DFT results

## Ca4Mn4O11 (P21)
r²SCAN+U results
magnetic moment per atom: 0.00 μB per atom

## tetragonal HfRh2IrB (P4/mmm)
r²SCAN results
C11: 438 GPa
C12: 159 GPa
C13: 157 GPa
C33: 486 GPa
C44: 97.1 GPa
C66: 91.6 GPa

## monoclinic BiSbAs2 (Pm)
HSE06 results
calculated energy gap including spin-orbit interaction: 0.00 eV

## tetragonal YCu2Sb2O4Se2 (I4/mmm)
r²SCAN+rVV10 results
electric field gradient V_zz at Sb: -18.0 ×10²¹ V/m²
Sb quadrupolar asymmetry parameter η_Q: 0.00
Sb quadrupolar coupling constant C_Q (absolute value): 236 MHz
Sb NQR frequency ν_NQR (highest line): 70.8 MHz
electric field gradient V_zz at O: 7.73 ×10²¹ V/m²
O quadrupolar asymmetry parameter η_Q: 0.90

## monoclinic RhP3O9 (Cc)
r²SCAN results
C46: 14.4 GPa

## orthorhombic ScFe2Al10 (Cmcm)
r²SCAN results
Im ε_inter at ħω = 3 eV: 23
Im ε_inter at ħω = 5 eV: 11

## orthorhombic BaAg2AsTe4 (I222)
r²SCAN+rVV10 results
mean Bader effective charge Q_B of Ag: 0.13 e
mean Bader effective charge Q_B of Ba: 1.42 e
mean Bader effective charge Q_B of As: 0.13 e
mean Bader effective charge Q_B of Te: -0.45 e

## tetragonal MgAgGa2 (P4/mmm)
r²SCAN results
remark: metallic, and in good metals electrons carry most of the heat
ratio of bulk to shear moduli (K/G): 4.26
longitudinal elastic wave velocity (v_l): 3.77 km s⁻¹
transverse wave speed c_T: 1.59 km s⁻¹
average acoustic velocity: 1.80 km s⁻¹
Debye temperature (Θ_D): 207 K
minimum lattice thermal conductivity κ_min: 0.58 W/(m K)

## Y2Ag3SnTe6 (C2/m)
r²SCAN+rVV10 results
electric field gradient V_zz at Y: -0.82 ×10²¹ V/m²
Y quadrupolar asymmetry parameter η_Q: 0.87
electric field gradient V_zz at Sn: 4.92 ×10²¹ V/m²
Sn quadrupolar asymmetry parameter η_Q: 0.23

## NdCoSi (P4/nmm)
r²SCAN results
maximum sphere-projected spin moment m_s without 4f moments: 0.87 μ_B

## tetragonal Ba5Mg4Ag (P4/mmm)
r²SCAN results
average interband ε₂ between 800 and 2500 nm: 19

## trigonal Na3OsO5 (P3121)
r²SCAN results
splitting between the top valence band and the next same-spin band: 0.00 eV

## tetragonal Mg2NiAg (P4/mmm)
r²SCAN results
incompressibility: 80 GPa

## KTlAgCl3 (P21/m)
HSE06 results
calculated minimum vertical gap between the valence and conduction bands: 3.52 eV
calculated energy gap including spin-orbit interaction: 3.44 eV
calculated lowest direct bandgap including spin-orbit interaction: 3.46 eV

## Zr2CoNi (P-1)
r²SCAN results
real dielectric function ε_1(633 nm): -1.8
imaginary relative permittivity (2nk) at 633 nm: 24

## monoclinic potassium hexaiodotellurate (P21/c)
HSE06 results
calculated minimum vertical gap between the valence and conduction bands: 2.42 eV
calculated energy gap including spin-orbit interaction: 1.90 eV
calculated lowest direct bandgap including spin-orbit interaction: 1.96 eV
measured: optical gap 1.38 eV (optical)

## wurtzite lanthanum nitride
r²SCAN shifted to the HSE06 gap results
calculated onset–gap separation (E_onset − E_gap): 0.49 eV
energy at which direct absorption first reaches 10 per micrometre: 3.47 eV
direct absorption coefficient at 589 nm: 0.00 per μm
ideal PCE at 0.5 μm absorber thickness (direct transitions only): 8.1 %

## YMg (P4/nmm)
r²SCAN results
Mg–Mg nearest-neighbor distance: 3.11 Å
d_NN(Y–Mg): 3.41 Å

## cubic TiMnFeSn (F-43m)
r²SCAN results
μ_Ti: -1.08 μ_B
μ_Mn: 3.60 μ_B
μ_Fe: 2.74 μ_B

## monoclinic FeCoSb6 (C2/m)
r²SCAN results
average volume of iron atoms by Bader partitioning: 13.5 Å3
average volume of cobalt atoms by Bader partitioning: 13.8 Å3
average volume of antimony atoms by Bader partitioning: 26.9 Å3

## monoclinic Li2Y2US6 (C2/m)
r²SCAN results
hole effective mass at 12° from [101]: 24 m_0
effective mass of holes in the b direction: 47 m_0

## EuNbF6 (R-3m)
r²SCAN results
Nb quadrupolar coupling constant C_Q (absolute value): 91.9 MHz
Nb NQR frequency ν_NQR (highest line): 15.3 MHz
electric field gradient V_zz at F: 5.98 ×10²¹ V/m²
F quadrupolar asymmetry parameter η_Q: 0.41

## Au8Ga2Ge (C2/m)
r²SCAN results
N(E_F): 0.28 per eV per atom

## tetragonal YZrPd6 (P4/mmm)
r²SCAN results
modulus of rigidity (G): 74.9 GPa
Young's modulus E: 194 GPa
Poisson ratio: 0.30
mass density: 10.3 g/cm3
bulk modulus (K): 159 GPa
universal elastic anisotropy index: 0.20

## rhombohedral Ni3Pt2 (R-3m)
r²SCAN results
μ_Pt: 0.23 μ_B

## orthorhombic Sr3InGaSi2 (Imm2)
r²SCAN results
free-carrier plasma energy without interband screening: 2.43 eV
minimum principal-axis bare plasma energy ħω_p,min: 0.96 eV
position of the lowest plasmon resonance: 0.70 eV
interband transition threshold: 0.59 eV
photon-energy span of the clear window above the plasmon: 0.00 eV
solar energy absorption of an opaque layer: 59 %

## rhombohedral Na2TlFeF6 (R3)
r²SCAN+U shifted to the HSE06 gap results
refractive index n (λ → ∞): 1.58
high-frequency dielectric constant ε_∞: 2.50
refractive index at a wavelength of 589 nm: 1.61
long-wavelength Δn: 0.003
Δn at 589 nm: 0.001
ν_d: 31

## orthorhombic LaCoRu (Imma)
r²SCAN results
mean Bader effective charge Q_B of La: 1.18 e
mean Bader effective charge Q_B of Co: -0.30 e
mean Bader effective charge Q_B of Ru: -0.88 e

## tetragonal BaAg2Bi2 (P4/nmm)
r²SCAN+rVV10 results
ΔE_f: -0.47 eV per atom

## triclinic C20H26CuN4O8 (P-1)
r²SCAN+rVV10 results
mean atomic volume: 8.9 A^3/atom

## orthorhombic CaRhSn (Pnma)
r²SCAN results
ΔE_f: -0.72 eV per atom

## orthorhombic Zr2TaIr3 (Immm)
r²SCAN results
calculated energy gap including spin-orbit interaction: 0.00 eV